Simulation summary

With PET-OMat-S (machine-learned potential), we obtain for TaCoSi [F-43m] (remark: without LO-TO splitting) a highest optical phonon frequency at Γ of 320 cm^-1. Calculations on Mo<sub>2</sub>IrCo [P4/mmm] with PBEsol (remark: without LO-TO splitting) yield a highest optical phonon frequency at Γ of 235 cm^-1. With PBEsol, we obtain for Ti<sub>5</sub>Cd<sub>3</sub> [Cmmm] (remark: without LO-TO splitting) a highest optical phonon frequency at Γ of 245 cm^-1. Calculations on LiVPtHg [F-43m] with optB88-vdW (remark: without LO-TO splitting) yield a highest optical phonon frequency at Γ of 356 cm^-1. Calculations on Co2Al3 [P-3m1] with PBEsol (remark: without LO-TO splitting) yield a highest optical phonon frequency at Γ of 392 cm^-1. Calculations on Sr<sub>2</sub>Ag<sub>2</sub>CuO<sub>2</sub>Se<sub>2</sub> [I4/mmm] with MACE-MPA-0 (machine-learned potential) (remark: without LO-TO splitting) yield a highest optical phonon frequency at Γ of 412 cm^-1. Calculations on LiFe3C [Pm-3m] with r2SCAN (remark: doubtful; without LO-TO splitting) yield a highest optical phonon frequency at Γ of 730 cm^-1. Calculations on CTe2 [P42/mnm] with rVV10 (remark: without LO-TO splitting) yield a highest optical phonon frequency at Γ of 1053 cm^-1. With MACE-MPA-0 (machine-learned potential), we obtain for Cr<sub>5</sub>Fe<sub>3</sub> [Cmmm] (remark: without LO-TO splitting) a highest optical phonon frequency at Γ of 264 cm^-1. With MACE-MPA-0 (machine-learned potential), we obtain for Ca<sub>2</sub>LiIn<sub>3</sub>Al<sub>4</sub> [P-4m2] (remark: without LO-TO splitting) a highest optical phonon frequency at Γ of 317 cm^-1. With SevenNet-0 (machine-learned potential), we obtain for YAl<sub>2</sub>Ga<sub>6</sub> [P6/mmm] (remark: without LO-TO splitting) a highest optical phonon frequency at Γ of 194 cm^-1. Calculations on DyNb<sub>2</sub>Al<sub>4</sub> [I4/mmm] with MACE-MPA-0 (machine-learned potential) (remark: without LO-TO splitting) yield a highest optical phonon frequency at Γ of 303 cm^-1. With PBEsol, we obtain for BaSi2 [P4332] (+0.75% biaxial strain in the (001) plane) (remark: without LO-TO splitting) a highest optical phonon frequency at Γ of 365 cm^-1. Experimentally, BaSi2 (orthorhombic, Pnma) has a highest zone-centre phonon of 486 cm⁻¹ (film, Raman microscopy). Calculations on Cr3Au7 [C2/m] with MACE-MPA-0 (machine-learned potential) (remark: not the ground state; without LO-TO splitting) yield a highest optical phonon frequency at Γ of 185 cm^-1. Calculations on a sheet of B2NSb (+1.5% biaxial strain in its plane) with r2SCAN (remark: without LO-TO splitting) yield a highest optical phonon frequency at Γ of 1100 cm^-1. With PET-MAD-S 1.6+D3(BJ) (machine-learned potential), we obtain for AsN<sub>2</sub>F<sub>5</sub> [Immm] (remark: without LO-TO splitting) a highest optical phonon frequency at Γ of 2419 cm^-1. With PET-OMat-S (machine-learned potential), we obtain for Sr<sub>3</sub>SiH<sub>2</sub> [Cmcm] (remark: without LO-TO splitting) a highest optical phonon frequency at Γ of 1026 cm^-1. Calculations on Na<sub>2</sub>UO<sub>4</sub> (sodium monouranate) [Cmmm] with revPBE0 (remark: without LO-TO splitting) yield a highest optical phonon frequency at Γ of 725 cm^-1. With HSE06, we obtain for rorisite (CaFCl) [P4/nmm] (+1.2% biaxial strain in the (001) plane) (remark: without LO-TO splitting) a highest optical phonon frequency at Γ of 334 cm^-1. Calculations on Ru (ruthenium) (under biaxial strain of +0.8% in the (0001) plane) with PBEsol (remark: without LO-TO splitting) yield a highest optical phonon frequency at Γ of 266 cm^-1. Calculations on BaZn<sub>2</sub>Bi<sub>2</sub> [P-3m1] with PET-OMAD-S (machine-learned potential) (remark: without LO-TO splitting) yield a highest optical phonon frequency at Γ of 140 cm^-1. With PET-MAD-S 1.6 (machine-learned potential), we obtain for Ga<sub>2</sub>Al<sub>2</sub>N<sub>3</sub>P [R3m] (remark: without LO-TO splitting) a highest optical phonon frequency at Γ of 752 cm^-1. Calculations on MnRu5Al4 [P4/mmm] with MACE-MPA-0 (machine-learned potential) (remark: without LO-TO splitting) yield a highest optical phonon frequency at Γ of 326 cm^-1. Calculations on Co<sub>6</sub>HfTaTiSi<sub>6</sub> [Fmm2] with PET-OMat-S (machine-learned potential) (remark: without LO-TO splitting) yield a highest optical phonon frequency at Γ of 528 cm^-1. With MACE-MPA-0 (machine-learned potential), we obtain for Fe5PdNi6 [Cmmm] (remark: without LO-TO splitting) a highest optical phonon frequency at Γ of 250 cm^-1. With PET-OMat-S (machine-learned potential), we obtain for MoCu<sub>3</sub>Te<sub>4</sub> [P-43m] (remark: without LO-TO splitting) a highest optical phonon frequency at Γ of 246 cm^-1. Calculations on Cd7ZnS6Se2 [P3m1] with Stillinger-Weber (force field) (remark: without LO-TO splitting) yield a highest optical phonon frequency at Γ of 421 cm^-1. Calculations on Sr<sub>6</sub>Ga<sub>2</sub>O [Fm-3m] with PBEsol (remark: without LO-TO splitting) yield a highest optical phonon frequency at Γ of 271 cm^-1. Calculations on YInTi<sub>2</sub>O<sub>7</sub> [Imma] with PBEsol (remark: without LO-TO splitting) yield a highest optical phonon frequency at Γ of 789 cm^-1. Calculations on Sr<sub>2</sub>Pt<sub>6</sub>Si [C2/m] with PET-OMat-S (machine-learned potential) (remark: without LO-TO splitting) yield a highest optical phonon frequency at Γ of 354 cm^-1. With PBEsol, we obtain for Ta<sub>2</sub>Pd<sub>3</sub>Au<sub>4</sub> [C2/m] (remark: without LO-TO splitting) a highest optical phonon frequency at Γ of 196 cm^-1. With PET-OMat-S (machine-learned potential), we obtain for Mg<sub>4</sub>ZrScFe<sub>2</sub>Rh<sub>8</sub> [I4/mmm] (remark: without LO-TO splitting) a highest optical phonon frequency at Γ of 344 cm^-1.